Simulation summary

* trigonal PtTiS₄ [P3̄m1]: rVV10 (remark: without LO-TO splitting) highest zone-center phonon frequency 337 cm⁻¹
* rhombohedral TaBaN₂ [R3̄m]: optB88-vdW formation energy -1.1 eV per atom
* orthorhombic AlInZnO₄ [Imma]: PET-MAD-S 1.6 (machine-learned potential) bulk modulus 173 GPa
* rhombohedral MgPbC₂O₆ [R3̄]: HSE06 density 4.959 g/cm³, mean distance to the nearest neighbour 1.492 Å, lattice constant a 4.931 Å, lattice constant c 16.77 Å, mean distance from the Pb site to its 6 nearest neighbours 2.599 Å
* cubic WScF₆ [Fm3̄m]: SevenNet-0 (machine-learned potential) (remark: without LO-TO splitting) highest zone-center phonon frequency 611 cm⁻¹
* cubic RhV [Pm3̄m]: MS-B86bl net magnetic moment 1.0 μB per atom
* monoclinic YSeF (yttrium selenide fluoride) [C2/m]: PBEsol volume 21 Å³ per atom [measured: YSeF (Pnma): volume 21.28 Å³/atom (diffraction)]
* cubic NbTa₃Li₄O₁₂ [Im3̄m]: r2SCAN density 5.848 g/cm³, mean distance to the nearest neighbour 2.128 Å, lattice constant a 7.861 Å, mean distance from the Li site to its 12 nearest neighbours 2.779 Å
* orthorhombic SnCu₂SSe₂ [Cmc2₁]: vdW-DF-cx (remark: doubtful: it includes the strain energy of another functional's geometry) formation energy -0.3 eV per atom
* tetragonal Ag₂SrSi₂ [I4/mmm], on the lattice of SrAg2Zn2: r2SCAN resistivity times mean free path, ρλ (along c) 10.61 10⁻¹⁶ Ω m²
* tetragonal Al₂AsSb [P4̄m2]: PBEsol (remark: without LO-TO splitting) highest zone-center phonon frequency 355 cm⁻¹
* rhombohedral AgCuBa₂ [R3m]: LDA volume 35 Å³ per atom
* rhombohedral Pb₃Ge₅ [R3m], on the lattice of Sn3Ge5: rSCAN density of states within about 0.2 eV of the Fermi level 0.190 states/eV per atom
* trigonal ZnBr₂ (zinc(II) bromide) [P3̄m1]: DD-r²SCANH computed band gap 5.7 eV
* Al2Ge4O11 [P-1], on the lattice of Al2Si4O11: rVV10 (remark: without LO-TO splitting) highest zone-center phonon frequency 1082 cm⁻¹
* tetragonal Rh₃TaTi₂ [P4/mmm]: LDA density of states within about 0.2 eV of the Fermi level 1.033 states/eV per atom